Experimentally, SnSSe (alloy, P-3m1) has a band gap of 1.59 eV (nanostructure, diffuse reflectance).
Task: estimate the MS2 result for SnSSe (space group P63mc) (biaxially strained by +1.6% in the ordered crystal's own (0001) plane).
Answer: calculated maximum gap around the Fermi energy 0.754 eV and calculated ε(lowest unoccupied) − ε(highest occupied) 0.754 eV